MS1 gives the trigonal La6AuAg2 (10-11) surface (P-3m1) (8.5 Å film) a WF of 2.53 eV.
DFT (r2SCAN) gives the tetragonal Rb2NaLaF6 (1 0 0) surface (I4/m) (9.5 Å film) (remark: doubtful: it includes the strain energy of another functional's geometry) a γ_surf of 0.52 J/m2.
DFT (r2SCAN) gives tetragonal Ag3SbO4 (P4122) a mean atomic volume of 14.0 Å3/atom.
DFT (r2SCAN) gives the (110) surface of NbMnRuIr (F-43m) (8.7 Å film) a WF of 4.65 eV.
DFT (LDA) predicts that the tetragonal UCu2Si2 (1 0 0) surface (I4/mmm) (3.9 Å film) has a WF of 4.25 eV.
HSE06+D3(BJ) gives ZrCl (P-3m1) a calculated Eg of 0.00 eV.
r2SCAN+SOC gives the (110) surface of Ta4Mo5 (I4/mmm) (20.3 Å film) a calculated Eg of 0.00 eV.
Experiment gives bulk KTaO3 (Pm-3m) a band gap of 3.6 eV (powder, diffuse reflectance absorption spectroscopy). HISS gives the monoclinic potassium metatantalate (0 0 1) surface (C2/c) (10.5 Å film) a calculated Eg of 6.00 eV.
hybrid DFT (HSE06) predicts that the monoclinic Fe4Pd3Ni (0 1 0) surface (C2/m) (6.8 Å film) has a density of states within about 0.2 eV of the Fermi energy of 0.343 states/eV per atom and a maximum atom-resolved spin moment of 3.458 μB.
DFT (r2SCAN) predicts that a neutral oxygen vacancy defect in tetragonal YbBi2O4Br (P4/mmm) (32-atom cell) has a density of states within about 0.4 eV of the Fermi energy of 0.356 states/eV per atom.
hybrid DFT (HSE06) gives the hexagonal Nb4C2SiGe (11-20) surface (P-6m2) (4.8 Å film) (remark: doubtful: it includes the strain energy of another functional's geometry) a γ_surf of 2.47 J/m2.
DFT (LDA) predicts that Sb substituting for Sn in MgTl2SnS4 (I-42m) (1 in 4) (remark: doubtful: the moment doesn't fit the electron count, so bands are partly filled on this k-mesh) has a M_tot per cell of 0.814 μB and a maximum atom-resolved spin moment of 0.145 μB.
DFT (r2SCAN) predicts that the rhombohedral GeSi8C (11-20) surface (R3m) (5.6 Å film) (remark: doubtful: it includes the strain energy of another functional's geometry) has a γ_surf of 1.18 J/m2.
DFT (LDA) predicts that neutral selenium on the molybdenum site (site 1 of 3) in orthorhombic WMo3S4Se4 (Pmm2) (24-atom cell, from the pure elements) (remark: doubtful: it includes the strain energy of another functional's geometry) has a formation enthalpy of 5.52 eV.
DFT (r2SCAN) gives a (010)-oriented film of NiCu2Al2 (about 7 Å thick ({001} on the underlying tetragonal axes)) a WF of 4.49 eV.
DFT (r2SCAN) predicts that Sn substituting for Sb (site 3 of 3) in Sr2Pd3CuSb4 (P-4m2) (1 in 16) has a ΔE_sub of 0.47 eV.
HSE12 predicts that trigonal In5AlN5As (P3m1) (remark: doubtful: the k-points may have missed a band edge, or a crossing of bands) has a calculated maximum gap around the Fermi energy of 0.241 eV and a calculated energy gap between occupied and unoccupied states of 0.241 eV.
DFT (r2SCAN) gives selenium-site iodine (site 3 of 3) in triclinic Tl2SiSe3 (P-1) (16.7% I) a lattice parameter along the a axis of 7.098 Å, a lattice constant b of 7.132 Å, a lattice parameter c of 9.108 Å, a ⟨dNN⟩ (dopant site, 2-fold coordination) of 2.754 Å and a volumetric strain based on volume per atom of 5.929 %.
DFT (r2SCAN) predicts that a neutral manganese vacancy defect (site 2 of 2) in monoclinic K2Mn3S4 (P2/c) (36-atom cell) (remark: not the ground state) has a M_tot per cell of 53 μB and a maximum atom-resolved spin moment of 4.329 μB.
DFT (r2SCAN) gives tantalum-site manganese in tetragonal Hf2TaAu (P4/mmm) (1 in 8) (remark: doubtful: a missing or small moment may come from starting with too little spin, or none) a ΔE_sub of 0.32 eV.
rVV10 predicts that tellurium-site iodine (next to 2 Mo and 1 W) in triclinic WMo3Se5Te3 (P1) (1 in 6) (remark: doubtful: it relaxed to a cell whose proportions differ from the given one's by over 8%) has a ΔE_sub of 0.62 eV.
hybrid DFT (HSE06) predicts that a neutral interstitial oxygen atom in tetragonal Ag4Cu3 (I4mm) (35-atom cell, Ag-rich) (remark: doubtful: it includes the strain energy of another functional's geometry) has a formation enthalpy of 0.09 eV.
r2SCAN+D4 gives a neutral copper vacancy defect (site 1 of 2) in hexagonal ordered Cu3In0.5Ga0.5 (P-6m2) (24-atom cell) a density of states within about 0.4 eV of the Fermi energy of 0.308 states/eV per atom.
DFT (LDA) gives a neutral tin vacancy defect (site 4 of 4) in tetragonal SrY2Sn9 (P4/mmm) (24-atom cell) a density of states within about 0.4 eV of the Fermi energy of 0.480 states/eV per atom.
DFT-PBEsol predicts that a two-dimensional crystal of TaGeTe4 has a density of states within about 0.4 eV of the Fermi energy of 0.355 states/eV per atom.
hybrid DFT (HSE06) predicts that a neutral interstitial hydrogen atom in hexagonal SrRh4Ga6 (P-6m2) (33-atom cell) has a density of states within about 0.4 eV of the Fermi energy of 0.319 states/eV per atom.
vdW-DF-C09 gives niobium-site palladium in fergusonite yttrium orthoniobate (1 in 8) (remark: doubtful: it includes the strain energy of another functional's geometry) a ΔE_sub of 10.57 eV.
SOGGA gives the cubic PtSbSe (0 0 1) surface (P213) (9.5 Å film) a WF of 4.64 eV.
hybrid DFT (HSE06) predicts that the hexagonal EuHgPb (10-10) surface (P63mc) (17.2 Å film) has a calculated Eg of 0.00 eV.
r2SCAN+D3(BJ) predicts that the hexagonal Sc2N (11-20) surface (P63mc) (6.4 Å film) has a density of states within about 0.2 eV of the Fermi energy of 1.037 states/eV per atom.
vdW-DF gives a two-dimensional crystal of triclinic InSb3S2Te4 (P1) (2 layers) a harmonic average of the effective mass of holes over crystal directions of 0.264 m₀.
OFR2 gives tetragonal Hf3Ti4N7 (I4mm) (remark: doubtful: it includes the strain energy of another functional's geometry) a ΔHf of -1.96 eV atom⁻¹.